DFT results

WS2, sheet, +2% biaxial strain in its plane / HSE06@PBE / calculated energy band gap 1.9 eV
NiPS3 in C2/m / PBE+D3(BJ) / shortest P–X distance (X in the first shell) 2.038 angstrom / d_max from P to its first coordination shell 2.176 angstrom
ordered Ba₀.₅Sr₀.₅Hf₀.₅Ti₀.₅O₃ in P4/nmm, #129 / HSE06 / calculated minimum direct band gap 3.333 eV
delta-TiCu / r²SCAN / mean density of states in a window of roughly ±0.2 eV centred on E_F 1.256 states/eV per atom / mean Fermi speed 3.769 10⁵ m/s
ordered ZnSe₀.₅Te₀.₅ in R3m, #160 / PBEsol+D3(BJ) / lowest optical-branch frequency at the BZ center (negative for an imaginary mode) 42.75 cm-1
Ba₃PbO in Pm3̄m, #221, at the lattice parameters of Sr₃PbO / r²SCAN / transverse sound velocity v_t of the polycrystalline aggregate 2.264 km s⁻¹ / Debye characteristic temperature from elastic data 248.5 K
ordered Ba₀.₅Ca₀.₅TiO₃ in P4mm, #99 / MACE-MPA-0 (machine-learned potential) / V/N 13 Å³ per atom
LaLuY2O6 in Pm, -3% uniaxial strain along [010] / r²SCAN (remark: doubtful) / electron band mass 1.01 m0
PtS₂ in P3̄m1, #164, uniaxial strain ε = +2% along [11̄00] / PBE+D3(BJ) (remark: doubtful: differences from other cells or methods may come from unequal k-meshes, smearings or other settings) / lowest optical-branch frequency at the BZ center (negative for an imaginary mode) 285.8 cm-1
LiAlTe₂ in R3m, #160 / GGA-PBEsol / V/N 29 Å³ per atom
AlSi₂NbO₈ in I4̄m2, #119 / GGA-PBEsol (remark: doubtful: it includes the strain energy of another functional's geometry) / formation enthalpy -2.7 eV per atom
Si₃C in P3m1, #156, under an applied pressure of 6 GPa / GFN1-xTB (tight binding) (remark: doubtful: it relaxed to a cell whose proportions differ from the given one's by over 8%) / mean density of states in a window of roughly ±0.4 eV centred on E_F 0.140 states/eV per atom
CoWP in Pnma, #62, under an applied pressure of 3 GPa / r²SCAN / mean density of states in a window of roughly ±0.4 eV centred on E_F 0.548 states/eV per atom
Mg in R3̄m, #166 / GGA-PBEsol / V/N 23 Å³ per atom [experiment: Mg (P63/mmc): volume = 23.24 Å³/atom (diffraction)]
WZrS₄, ultrathin sheet, +1% in-plane uniaxial strain perpendicular to the shortest lattice vector / GGA-PBE / lateral strain ε_lat (in-plane) -0.254 %
ordered TlTe₀.₁₂₅S₀.₃₇₅Se₀.₅ in P3m1, #156 / r²SCAN+D3(BJ) (remark: doubtful: the gap is so narrow that the bands may be crossed or inverted) / calculated minimum direct band gap 0.098 eV
HfIn in Pnma / GGA-PBEsol / mean density of states in a window of roughly ±0.2 eV centred on E_F 0.600 states/eV per atom
AgTaO₃ in R3̄c, #167 / r²SCAN+rVV10 / electron band mass 0.47 m0
hcp Al, +0.5% equibiaxial strain in (0001) / r²SCAN (remark: without LO-TO splitting) / ω_max(Γ) 334 cm-1
CaSe₃ in Pmm2, #25 / GGA-PBEsol / crystal density 4.533 g/cm3 / nearest-neighbor distance averaged over all atoms 2.680 angstrom / lattice parameter a 4.523 angstrom / cell length b 5.579 angstrom / cell parameter along the c axis 4.021 angstrom / avg. 1NN shell distance (Se site) 2.769 angstrom
TiCrC2 in R-3m, +1.6% biaxial strain in the (11-20) plane, other dimensions held / GGA-PBEsol / nearest-neighbor distance averaged over all atoms 2.073 angstrom / shortest C–X distance (X in the first shell) 2.053 angstrom / d_max from C to its first coordination shell 2.145 angstrom
TaPO in P2₁/c, #14 / GGA-PBEsol / crystal density 9.029 g/cm3 / nearest-neighbor distance averaged over all atoms 2.178 angstrom / lattice parameter a 6.003 angstrom / cell length b 5.630 angstrom / cell parameter along the c axis 5.024 angstrom / angle β between the conventional lattice vectors a and c 99.12 °
3C-SiC / HSE06 / calculated minimum direct band gap 5.721 eV [experiment: smallest direct gap = 6.0 eV (3C, 298 K)]
ZrNbO4 in R-3m / MACE-MPA-0 (machine-learned potential) / C44 139.8 GPa / polycrystalline Poisson's ratio ν (Hill average) 0.355 / longitudinal acoustic velocity (polycrystalline average) 7.704 km s⁻¹ / transverse sound velocity v_t of the polycrystalline aggregate 3.652 km s⁻¹ / Debye characteristic temperature from elastic data 550.1 K